Simulation summary

According to r²SCAN, ordered In0.4Ga0.6N (space group R3m, no. 160) has a formation energy per atom of -0.34 eV per atom.
At the r²SCAN+rVV10 level, Ta2NbVS8 (space group Pmm2, no. 25) shows a near-Fermi-level density of states (DOS, window half-width ≈ 0.4 eV) of 0.299 states/eV per atom and a largest single-site spin moment (m_max) of 1.397 μB.
At the GGA-PBEsol level, fluorite-type strontium chloride shows an isotropic average of the lattice thermal conductivity tensor at 300 K of 2.845 W/mK and an orientation-averaged phonon thermal conductivity at 300 K for isotopically pure material of 2.867 W/mK. In the lab, SrCl2 (Fm-3m) shows a thermal conductivity of 2.3 W/(m K) (300 K).
At the GFN1-xTB (tight binding) level, TlGa3Al2As6 (space group P3m1) shows a frequency of the lowest Γ-point optical mode (negative values denote imaginary frequencies) of 16.51 cm-1.
According to GGA-PBEsol, Heusler Co2MnTi has a near-Fermi-level density of states (DOS, window half-width ≈ 0.2 eV) of 0.518 states/eV per atom, an avg. Fermi velocity v_F of 2.981 10⁵ m/s, a DOS spin polarization near E_F of 53.63 % and a largest single-site spin moment (m_max) of 2.985 μB.
According to r²SCAN, chalcopyrite magnesium silicon phosphide (with the lattice vectors of CdSiP2) has a calculated bandgap energy of 1.80 eV. In experiments on unstrained MgSiP2 (chalcopyrite, I-42d), the band gap is 2.03 eV (298 K, pseudodirect, E perpendicular to c, photoconductivity).
At the r²SCAN level, MnNi3S4 (space group P-43m) shows a frequency of the lowest Γ-point optical mode (negative values denote imaginary frequencies) of 125.9 cm-1.
According to HSE06+BSE, CaGa2Bi2O7 (space group R32, no. 155) has an exciton binding energy (lowest direct state) of 0.639 eV, a lowest optically allowed excitonic transition energy of 3.857 eV and a refractive index at 589 nm including excitonic effects of 2.143.
According to HSE06+BSE, CaAlAsO (space group P63mc, no. 186) has a refractive index at 589 nm including excitonic effects of 2.770.
At the mTASK level, Hg3SSe2 (space group I-4m2, no. 119) shows a calculated bandgap energy of 0.00 eV.
According to r²SCAN, TaRhRu2 (space group I-4m2, no. 119) has a ρλ figure of merit for basal-plane transport of 6.680 10⁻¹⁶ Ω m² and a (ρλ)_c of 7.810 10⁻¹⁶ Ω m².
According to GGA-PBEsol, InGaSTe2 (space group Cc) (-1.5% biaxial strain in the (001) plane) (remark: doubtful) has a ⟨ε_∞⟩ of 9.284 and a zero-frequency electronic refractive index (directional average) of 3.047.
At the GGA-PBEsol level, Pb4SSe2Te (space group R3m, no. 160) shows a formation energy per atom of -0.27 eV per atom.
At the OFR2 level, Rb2LiIrI6 (space group P-3m1) (at 2 GPa) shows a calculated bandgap energy of 1.26 eV.
According to HSE, Al3BP3Sb (space group Pmm2, no. 25) (with the lattice vectors of Al3BP3As) has a near-Fermi-level density of states (DOS, window half-width ≈ 0.4 eV) of 0.043 states/eV per atom.
At the r²SCANh level, B1 lanthanum nitride shows a calculated lowest direct band-gap energy E_dir of 0.783 eV.
According to mBEEF, Al3NAs2 (space group I-4m2, no. 119) (+0.75% [110] uniaxial strain) has a total energy per atom referenced to zero strain of 0.396 meV atom⁻¹ and a uniaxial stress (tension positive) of 1.004 GPa.
At the r²SCAN level, Ga2MoWO8F2 (space group P-4m2, no. 115) (-0.8% [100] uniaxial strain) shows a calculated bandgap energy of 3.65 eV.
According to PET-OMat-S (machine-learned potential), Ga2S2Se (space group I41md, no. 109) has a formation energy per atom of -0.65 eV per atom.
At the SevenNet-l3i5 (machine-learned potential) level, AuAl (space group P213, no. 198) (with the lattice vectors of PdAl) (remark: without LO-TO splitting) shows a highest-frequency Γ mode without LO–TO splitting of 305 cm-1.
According to r²SCAN, CdZn5O6 (space group Pmm2, no. 25) has an a-axis length of 3.265 Å, a length of lattice vector b of 9.903 Å, a c of 4.613 Å, a mass density of 5.960 g/cm³ and a ⟨d_NN⟩ of 1.986 Å.
At the r²SCAN level, rhombohedral LaNiO3 shows a near-Fermi-level density of states (DOS, window half-width ≈ 0.4 eV) of 0.116 states/eV per atom, a DOS spin polarization near E_F of 92.81 % and a largest single-site spin moment (m_max) of 1.006 μB.
According to r²SCANh, Ga4P2AsSb (space group P3m1) has a calculated lowest direct band-gap energy E_dir of 0.366 eV.
At the HSE level, WRuCo2 (space group P4/mmm, no. 123) shows a calculated bandgap energy of 0.00 eV.